First-principles data

1. In2Al2N3P (P3m1): r2SCAN-L (remark: doubtful: it includes the strain energy of another functional's geometry) formation energy -0.53 eV per atom
2. PtNiRu6W4 (P1, #1): DFT-HSE06 formation energy 0.14 eV per atom
3. In2Zn2Sc2YLa (P-4m2, #115): PBEsol+SOC (remark: doubtful: it includes the strain energy of another functional's geometry) formation energy -0.35 eV per atom
4. SnPd2Ca (Pmmn, #59): r2SCAN+D3(BJ) formation energy -0.76 eV per atom
5. Mg3RhGa2 (Immm): DFT-HSE06 (remark: doubtful: it includes the strain energy of another functional's geometry) formation energy -0.40 eV per atom
6. Pt8Ru (I4/mmm, #139): DFT-r2SCAN formation energy 0.02 eV per atom
7. Mo2TiSi2Ge4 (C2, #5): DFT (LDA) (remark: doubtful: it includes the strain energy of another functional's geometry) formation energy -0.33 eV per atom
8. MnNiP (P4/nmm): PET-OMat-S (machine-learned potential) formation energy -0.54 eV per atom
9. Co3Mo4 (P6/mmm, #191): DFT-HSE06 formation energy 0.42 eV per atom
10. Zn4Au3PdSr4 (Pm, #6): PET-OMat-S (machine-learned potential) formation energy -0.59 eV per atom
11. Mg4La4BiSb3O2 (Amm2): TM (remark: doubtful: it includes the strain energy of another functional's geometry) formation energy -1.41 eV per atom
12. CuAu-type copper indium disulfide: PET-OMAD-S (machine-learned potential) formation energy -0.51 eV per atom [lab value: CuInS2 (I-42d): formation enthalpy = -222 kJ/mol, or -0.574 eV per atom (give or take 0.034, from 902 to 1,110 K, by Knudsen-cell mass spectrometry)]
13. InHf4C2As (P-6m2, #187): DFT-HSE06 (remark: doubtful: it includes the strain energy of another functional's geometry) formation energy -0.95 eV per atom
14. CoFe7 (I4/mmm, #139): DFT-PBEsol formation energy 0.00 eV per atom
15. TiZr2Ge2 (P4/mbm, #127): SevenNet-0 (machine-learned potential) formation energy -0.79 eV per atom
16. Y6AsS5 (C2/m, #12): DFT (LDA) (remark: doubtful: it includes the strain energy of another functional's geometry) formation energy -2.16 eV per atom
17. AlCr5V6 (Immm, #71): mBEEF (remark: doubtful: it includes the strain energy of another functional's geometry) formation energy -0.01 eV per atom
18. TaSe2H (R3m, #160), free-standing 2D crystal, layer number N = 1: rev-vdW-DF2 formation energy -0.70 eV per atom
19. Ta2NbRu3GeSi2 (Amm2): DFT-r2SCAN formation energy -0.58 eV per atom
20. Ni3Al2ZnGa (C2/m): BLYP (remark: doubtful: it includes the strain energy of another functional's geometry) formation energy -0.38 eV per atom
21. SrBaGe2 (Pmc2_1, #26): DFT-r2SCAN formation energy -0.69 eV per atom
22. Rh5NiMnTa (Pmmm, #47): DFT-PBEsol formation energy -0.32 eV per atom
23. Bi2PtCs2 (Cmcm, #63): DFT (LDA) (remark: doubtful: it includes the strain energy of another functional's geometry) formation energy -0.37 eV per atom
24. CdSnCl6 (R-3): optB86b-vdW (remark: doubtful: it includes the strain energy of another functional's geometry) formation energy -1.12 eV per atom